DFT results

DFT-PBE run on (11-20)-oriented Ni2AsBi surface (space group P-6m2), 5.7 Å thick layer finished: density of states within about 0.2 eV of the Fermi level = 0.762 states/eV per atom
DFT-PBE run on ordered VCoSn0.5Si0.5 (space group P-4m2) finished: density = 6.873 g/cm³, mean distance to the nearest neighbour = 2.412 Å, mean distance from Si to its 4 nearest neighbours = 2.370 Å, mean distance from Sn to its 4 nearest neighbours = 2.497 Å
PBE+D3(BJ) run on Ga8Te3Se3S2 (space group Pm), neutral S vacancy (site 1 of 2), 32-atom cell, from the pure elements finished: defect formation energy = 3.15 eV
MACE-MPA-0 (machine-learned potential) run on ordered Ga0.5Al1.5O3 (space group R3), neutral O interstitial (O_i), supercell size: 40 atoms, reference: pure elements finished: defect formation energy = 3.65 eV
HSE06@PBE run on (010)-oriented M'-YTaO4 surface (space group P2/c), 16.3 Å thick layer finished: theoretical smallest direct gap = 6.179 eV; vs experiment: bulk YTaO4 (C2/c): optical gap 5.0 eV (single crystal, absorption edge from Tauc plots of polarized transmittance)
DFT-r2SCAN run on C14 Laves phase TiFe2 (space group P63/mmc), V substituting for Ti, 25% V (remark: doubtful) finished: density of states within about 0.4 eV of the Fermi level = 0.859 states/eV per atom, spin polarisation near the Fermi level = -19.79 %, net spin moment of the cell = 10.73 μB, largest spin moment on one atom = 1.999 μB
DFT-PBEsol run on Ni-Cu-Al compound NiCu2Al (space group F-43m) (remark: without LO-TO splitting) finished: top optical phonon = 315 cm-1
BLYP run on Hf-Co compound HfCo2 (space group Fd-3m), neutral Co-on-Hf antisite (CoHf), 24-atom supercell finished: density of states within about 0.4 eV of the Fermi level = 1.335 states/eV per atom, spin polarisation near the Fermi level = -28.62 %, net spin moment of the cell = 8.674 μB, largest spin moment on one atom = 0.964 μB